Simulation summary

- Pb2InO3F [P4/nmm]: GGA-PBEsol enthalpy of formation -1.5 eV atom⁻¹
- Ru3HgSiGe [I4/mmm]: PET-OMat-S (machine-learned potential) elastic constant C44 47.40 GPa, VRH Poisson's ratio 0.337, polycrystalline P-wave velocity 4.865 km/s, speed of sound (shear waves, polycrystal) 2.414 km/s, elastic Debye temperature θD 329.3 K
- CuAgZnSiTe4 [I-4]: r²SCAN enthalpy of formation -0.2 eV atom⁻¹
- Hg4MgS4Se [R3m]: HSE mean atomic volume 26 Å³ per atom
- AgHg2InSe4 [I-42m], -1% biaxial strain in the (001) plane: r²SCAN softest optical mode frequency at q = 0 (negative if unstable) 19.30 cm^-1
- VWTi2Si4 [Pmm2]: MS-PBEl (remark: doubtful: it includes the strain energy of another functional's geometry) enthalpy of formation -0.3 eV atom⁻¹
- scheelite-type lutetium orthovanadate [I41/a]: HSE mean atomic volume 11 Å³ per atom; vs measured: LuVO4 (I41/amd): volume = 12.80 Å³/atom (298 K, diffraction)
- magnesium gallium selenide (MgGa2Se4) [I-42m]: GGA-PBEsol shear modulus (VRH average) 18.33 GPa, Hill-averaged Young's modulus 47.55 GPa, elastic constant C11 61.54 GPa, elastic constant C12 46.82 GPa, elastic constant C13 25.27 GPa
- Ga2AlBP4 [Amm2]: MACE-MPA-0 (machine-learned potential) softest optical mode frequency at q = 0 (negative if unstable) 86.73 cm^-1
- RbSrSbCl6 [P312], at the lattice parameters of RbCaSbCl6: PET-OMAD-S+D3(BJ) (machine-learned potential) (remark: doubtful: it relaxed to a cell whose proportions differ from the given one's by over 8%; without LO-TO splitting) highest Γ-point phonon frequency 250 cm^-1
- RbNaCdTe2 [I-4m2]: GGA-PBEsol (remark: doubtful) static dielectric constant ε0 14
- β-ZrSi [Cmcm], +3% biaxial strain in the (010) plane: HSE mean atomic volume 18 Å³ per atom; vs measured: unstrained ZrSi (Cmcm): volume = 17.49 Å³/atom (diffraction)
- β-cristobalite silica [I-42d]: HSE a-axis length 5.034 Å, unit-cell parameter c 7.333 Å, ρ 2.147 g/cc, mean nearest-neighbour (NN) spacing 1.609 Å, minimum first-shell distance around Si 1.609 Å, largest Si–ligand distance in the first coordination shell 1.609 Å; vs measured: a = 5.07, c = 7.17 Å (β-cristobalite); SiO2 (amorphous, fused quartz fiber): density = 2.2 g/cm³
- TiAs2O6ClF [P3]: r2SCAN+D3(BJ) (remark: doubtful: the cell and its end members may not have kept one structure) E_mix (ref. TiAs2O6F2 and TiAs2O6Cl2, both P-3) 3.431 meV per atom
- ZrWB4 [Immm]: DFT-LDA mean atomic volume 9 Å³ per atom
- Sn5GeAs6 [Cm]: rVV10 mean atomic volume 29 Å³ per atom
- LaPtI [P-3m1], +2.25% biaxial strain in the (0001) plane: HSE06+D3 softest optical mode frequency at q = 0 (negative if unstable) 39.45 cm^-1
- Ge5Si3 [Cm], biaxially strained by +2% in the (010) plane: PET-OMat-S (machine-learned potential) softest optical mode frequency at q = 0 (negative if unstable) 73.38 cm^-1
- CuAl2-type Ta2Ni: HSE mean density of states in a window of roughly ±0.4 eV centred on EF 0.672 states/eV per atom
- Hf3Rh6Zn2Ga [Immm], under 15 GPa pressure: r²SCAN mean atomic volume 14 Å³ per atom
- CdAlSiN3 [P21]: SevenNet-0 (machine-learned potential) softest optical mode frequency at q = 0 (negative if unstable) 105.4 cm^-1
- Ta5VSn6 [C2/m]: WC mean density of states in a window of roughly ±0.4 eV centred on EF 0.587 states/eV per atom
- Ba5AsP7 [Cm], at the lattice parameters of Ca5AsP7: r2SCAN+D4 calculated lowest direct band-gap energy E_dir 0.571 eV
- NbVSi [P4/nmm]: GGA-PBEsol bulk resistivity × MFP, c direction 13.15 10⁻¹⁶ Ω m²